compound	space group	case	observed	functional	remark	result
Ba3La4O9	R-3, no. 148	-	-	DFT (PBEsol)	-	bulk modulus 96 GPa
GeIrLa	I41md, no. 109	-	-	DFT (r2SCAN)	-	density of states within about 0.2 eV of the Fermi level 0.441 states/eV per atom; Drude plasma energy (mean over directions) 2.256 eV; Drude plasma energy (in the basal plane) 2.243 eV; Drude plasma energy (along c) 2.282 eV; resistivity times mean free path, ρλ (mean over directions) 38.88 10⁻¹⁶ Ω m²; resistivity times mean free path, ρλ (in the basal plane) 35.20 10⁻¹⁶ Ω m²
Nb2PtTa2	Cm, no. 8	-	-	DFT (r2SCAN)	-	lattice constant a 10.11 Å; lattice constant b 3.400 Å; lattice constant c 7.145 Å; density 14.19 g/cm³; mean distance to the nearest neighbour 2.807 Å; β of the conventional cell 134.9 °
Y3AlN4	R3m	-	-	DFT (PBEsol)	-	formation energy -1.34 eV per atom
AsBrCd	P21/m, no. 11	-	-	r²SCAN+D3(BJ)	-	volume 29.1 Å³ per atom
Al4Ga3Sb7	R3m, no. 160	-	-	OFR2	doubtful: it includes the strain energy of another functional's geometry	formation energy -0.20 eV per atom
CuRhO2	R-3m	on the lattice of CuGaO2	-	DFT (PBEsol)	doubtful: a control may not isolate what it is meant to, or may not be quite as described	mean distance to the nearest neighbour 1.858 Å
Ni2W	Immm, no. 71	-	-	DFT (PBEsol)	-	density of states within about 0.2 eV of the Fermi level 0.604 states/eV per atom; mean Fermi velocity 4.138 10⁵ m/s; shear modulus (Hill average) 113.7 GPa; Young's modulus (Hill average) 300.2 GPa; Poisson's ratio (Hill average) 0.320; longitudinal speed of sound in a polycrystal 5.567 km/s
AlAsGaN	P3m1, no. 156	-	-	hybrid DFT (HSE06)	-	density of states within about 0.2 eV of the Fermi level 0.093 states/eV per atom
KNaCu2Br4	I222	-	-	PET-OMat-S (machine-learned potential)	-	bulk modulus 10 GPa
AsCo4Ni4P3	I4mm, no. 107	-	-	DFT (PBEsol)	-	formation energy -0.53 eV per atom
brownmillerite Ba2In2O5	-	(001) plane strained biaxially by +1%	-	DFT (r2SCAN)	-	longest distance from In to its first shell of neighbours 2.347 Å; strain normal to the (001) plane -0.818 %
Hg3S4Te2Zn3	Cm, no. 8	-	-	r²SCAN+D3(BJ)	-	hole mass (harmonic mean over directions) 0.179 m_e
BaSrMgMoO6	F-43m	-	-	DFT (PBEsol)	-	volume 12.6 Å³ per atom
PdSeTe	Pmn21, no. 31	-	-	sX-LDA	-	density of states within about 0.2 eV of the Fermi level 0.380 states/eV per atom
GePb2Te3	P-3m1, no. 164	-	-	DFT (PBEsol)	-	elastic constant C13 36.37 GPa; elastic constant C33 74.97 GPa; elastic constant C44 51.35 GPa; Poisson's ratio (Hill average) 0.227; longitudinal speed of sound in a polycrystal 3.404 km/s; transverse speed of sound in a polycrystal 2.023 km/s
HfMo4Sc	F-43m, no. 216	-	-	r²SCAN+SOC	-	formation energy -0.08 eV per atom
hcp Ru	-	-	band gap = 0 eV (a metal, no gap)	DFT (PBEsol)	-	computed band gap 0.00 eV
AuBaGe2Zn	I4mm, no. 107	-	-	hybrid DFT (HSE06)	-	volume 22.7 Å³ per atom
CuAu-ordered CuGaS2	P-4m2	-	-	hybrid DFT (HSE06)	-	lowest optical phonon at the zone centre (negative if imaginary) 87.30 cm⁻¹
CaMg2NSb	P4/mmm	-	-	DFT (r2SCAN)	-	hole mass (harmonic mean over directions) 0.134 m_e
AgCl7Cs2	I4/mmm, no. 139	uniaxially strained by +2.4% along [001], zero transverse strain	-	DFT (PBEsol)	-	energy relative to the unstrained cell 1.740 meV/atom; uniaxial stress, positive in tension 0.740 GPa
SZn	P63mc, no. 186	[1-100] axis strained uniaxially by -0.5%	unstrained SZn (β, F-43m): band gap = 3.54 eV (300 K)	DFT (r2SCAN)	-	computed smallest direct gap 2.700 eV
Ca2GaSn	P4/mmm, no. 123	-	-	DFT (r2SCAN)	-	density of states within about 0.2 eV of the Fermi level 0.374 states/eV per atom; mean Fermi velocity 8.435 10⁵ m/s
Ir4S3OCl4	P3m1	-	-	r²SCAN+D3(BJ)	doubtful	mean electron effective mass 1.62 electron masses
cuprite Cu2O	-	(110) plane strained biaxially by +3%	unstrained Cu2O (Pn-3m): highest zone-centre phonon = 79 meV, or 637 cm⁻¹ (Γ4- (Γ15-) mode)	DFT (PBEsol)	without LO-TO splitting	highest zone-center phonon frequency 652 cm⁻¹
Au2HfMg	P4/mmm, no. 123	-	-	DFT (PBEsol)	-	bulk modulus 107 GPa
SnW3	Pm-3n, no. 223	-	-	SCAN+rVV10	-	density of states within about 0.2 eV of the Fermi level 0.480 states/eV per atom
AlF6Ir	R-3, no. 148	-	-	DD-r²SCANH	-	computed band gap 6.99 eV
C5HfNb2Si2	R3m, no. 160	-	-	hybrid DFT (HSE06)	-	computed band gap 0.00 eV
MgTiRhIn	F-43m	-	-	TM	-	formation energy -0.42 eV per atom
N2OScTa	Pmc21, no. 26	-	-	hybrid DFT (HSE06)	doubtful: it includes the strain energy of another functional's geometry	formation energy -1.93 eV per atom